Benchmark for Heusler Pd2ZrSn

Lattice constant a
- calculated, PBE0: 6.581 Å
- calculated, B3LYP: 6.679 Å
- calculated, vdW-DF2: 6.822 Å
- calculated, SCAN: 6.572 Å
- calculated, r²SCAN: 6.593 Å
- calculated, PBEsol: 6.546 Å
- calculated, optB86b-vdW: 6.587 Å
- calculated, HSE06: 6.581 Å
- calculated, HSE06+D3: 6.476 Å
- calculated, PBE+D3: 6.556 Å
- calculated, rVV10: 6.685 Å
- calculated, PBE: 6.637 Å
- calculated, RPBE: 6.687 Å
- calculated, OFR2: 6.56 Å
- expt.: 6.561 Å (cubic MnCu2Al-type full Heusler, 300 K, powder XRD)